DFT results

DFT-r2SCAN gives a neutral vacant W site in InPt6W in P4/mmm (32-atom simulation cell) an average outward relaxation of the first-neighbor shell around the defect of 0.011 Å and a largest atomic shift in the host crystal of 0.067 Å. DFT-r2SCAN gives In-site Sn (site 4 of 4) in ordered Sc0.2In0.8N in Cm (1 in every 12 substituted) an energy of substitution of 0.47 eV. DFT-HSE06 predicts that Co2DyGe2 in I4/mmm has a total magnetic moment per atom of 1.01 μ_B/atom. optB88-vdW gives a neutral Pd vacancy (11-fold site) in ScPd5S in P4/mmm (28-atom cell) a DOS near E_F (about ±0.4 eV) of 0.438 states/eV per atom. DFT-HSE06 predicts that Pb-site Ta in beta-plumbous oxide in Pbcm (1 in every 16 substituted) has a theoretical max. energy gap near E_F of 1.413 eV and a theoretical occupied-unoccupied gap of 0.000 eV. Measurements on undoped PbO (Pbcm) find a band gap of 2.7 eV (at an unstated temperature). DFT-PBEsol gives Ag2S3 (100) in Fdd2 (12.0-Å-thick slab) an E_vac − E_VBM of 5.42 eV. DFT-PBEsol gives a neutral vacant As site (site 1 of 3) in ordered In0.6Al0.4As in C2/m (30-atom simulation cell) a DOS near E_F (about ±0.4 eV) of 0.364 states/eV per atom. BLYP predicts that Au2MnMg (110) in P4/mmm (11.3-Å-thick slab) has a work function φ of 3.54 eV. DFT-HSE06 gives Bi-site Al in tetragonal zircon bismuth orthovanadate (1 in every 6 substituted) (remark: doubtful: the result may have an error that comes from the set-up or the analysis) a doped-site bond distance d_avg, averaged over the 8 nearest neighbours of 2.463 Å. DFT-PBEsol gives the (010) surface of SrAgCrTe3 in P21/m (8.4 Å film) an E_vac − E_CBM of 4.19 eV. DFT-PBEsol predicts that ZnCrZr2 (110) in P4/mmm (9.2-Å-thick slab) has a surface energy γ of 1.87 J m⁻². DFT-r2SCAN gives Nb-site Mn in A15 IrNb3 (1 in every 24 substituted) (remark: doubtful) a net spin magnetization integrated over the cell of 3.059 Bohr magnetons.